Calculated properties

Calculations on In₃Al₂Ga₂N₂As₅ (Cm) with PET-OMat-S (machine-learned potential) (remark: without LO-TO splitting) yield an ω_max(Γ) of 642 cm^-1.
With PET-OMat-S (machine-learned potential), we obtain for CScMo (P3m1) an elastic stiffness constant C11 of 254.3 GPa, an elastic stiffness constant C12 of 82.55 GPa, an elastic stiffness constant C13 of 54.93 GPa, an elastic stiffness constant C33 of 217.1 GPa and an elastic stiffness constant C44 of -26.23 GPa.
Calculations on Cs₂SnCl₂At₂ (I4/mmm) with DFT-LDA yield a calculated band gap of 1.4 eV.
With LDA (VWN), we obtain for MAX-phase Mo₂GaC (-1.6% axial strain in the [0001] direction) a density of states within about 0.2 eV of the Fermi energy of 0.576 states/eV per atom.
Calculations on CaCo₂P₂ (I4/mmm) with DFT (PBEsol) yield a density of states within about 0.2 eV of the Fermi energy of 0.572 states/eV per atom, a spin polarization near the Fermi level of 27.49 %, a maximum spin magnetic moment on a single atom of 0.516 μB, an E_MCA (positive: easy axis, negative: easy plane) of -0.021 meV/atom, a Ku of -0.242 MJ/m³ and a local orbital moment on the most magnetic species of 0.024 μB. When it is measured, the ordered moment is 0.32 μB (collapsed tetragonal, powder, for Co, neutron diffraction).
Calculations on Fe₂TeSe₆ (P4₂/mnm) with rSCAN (remark: doubtful: it includes the strain energy of another functional's geometry) yield a ΔEf of 0.0 eV atom⁻¹.
Calculations on Ga7As6Sb (R3m) with HSE06 hybrid DFT yield a calculated smallest valence-to-conduction band gap at the same k-point of 0.460 eV.
Calculations on PbTaNO₂ (P4/mmm) (using the BaTaNO₂ cell parameters) with SevenNet-l3i5 (machine-learned potential) yield an elastic stiffness constant C44 of 86.44 GPa, a Voigt-Reuss-Hill Poisson ratio ν_VRH of 0.269, a polycrystalline longitudinal elastic wave velocity vl of 5.353 km s⁻¹, an isotropic aggregate VS of 3.009 km s⁻¹ and a ΘD (elastic) of 411.8 K.
With DFT (PBEsol), we obtain for MoGa₆ (Fm-3m) a density of states within about 0.2 eV of the Fermi energy of 0.837 states/eV per atom.
Calculations on TiNbMo₂O₆ (R3) (10 GPa) with MS0 yield a net magnetic moment μ of 0.3 μB per atom.
With DFT (PBEsol), we obtain for Sr₃PbCu₂O₆ (P-1) (ordered P-1 structure with 44% unlike-atom pairs) an isotropic aggregate VS of 2.776 km s⁻¹ and a ΘD (elastic) of 379.6 K.
Calculations on W₂FeB₂ (P4/mbm) (+0.5% axial strain in the [001] direction) with DFT (PBEsol) yield a calculated band gap of 0.0 eV.
With HSE06+D3(BJ), we obtain for C₄H₅N₃O₅ (P-1) a calculated smallest valence-to-conduction band gap at the same k-point of 3.881 eV.
Calculations on Pb₂BiInS₅ (Cmc2₁) with HSE06 hybrid DFT yield a mean atomic volume of 26 Å3/atom.
With DD-PBE0, we obtain for SrCaMgPAs (Cmc2₁) (ε_biax = +3.6% in the (100) plane, all other strains zero) a calculated band gap of 1.8 eV.
Calculations on Sr₄Zr₄O₁₁ (Amm2) with DFT-LDA (remark: doubtful: it includes the strain energy of another functional's geometry) yield a ΔEf of -3.5 eV atom⁻¹.
With vdW-DF, we obtain for TiCo (Pm-3m) (-3.6% axial strain in the [111] direction) a density of states within about 0.2 eV of the Fermi energy of 1.161 states/eV per atom, a mean carrier speed at the Fermi energy of 3.014 10⁵ m/s, a spin polarization near the Fermi level of 16.52 %, an elastic strain energy of 10.35 meV/atom and a σ_uniaxial (tensile > 0) of -6.729 GPa.
With r2SCAN meta-GGA, we obtain for NaHoO₂ (R-3m) a mean atomic volume of 14 Å3/atom.
Calculations on PbAg₂GeS₃Se (P2₁) with optB88-vdW (remark: doubtful: it includes the strain energy of another functional's geometry) yield a ΔEf of -0.4 eV atom⁻¹.
Calculations on Hf5Pd (Cmmm) with optPBE-vdW yield a ΔEf of -0.2 eV atom⁻¹.
Calculations on Cd₄TaNbO₉ (P3c1) with DFT (PBEsol) yield an electron effective mass m* of 0.36 mₑ.
With DFT (PBEsol), we obtain for H₄Hg₂N₂BrCl (Pmm2) (+2.4% (001) biaxial strain) an electron effective mass m* of 0.54 mₑ.
Calculations on SnGeSeTe (P2₁/m) with vdW-DF3-opt1 yield a calculated smallest valence-to-conduction band gap at the same k-point of 0.407 eV.
Calculations on Na₄GaCl₅ (C2/m) (-1% (001) biaxial strain) with SevenNet-l3i5 (machine-learned potential) yield a mean atomic volume of 24 Å3/atom.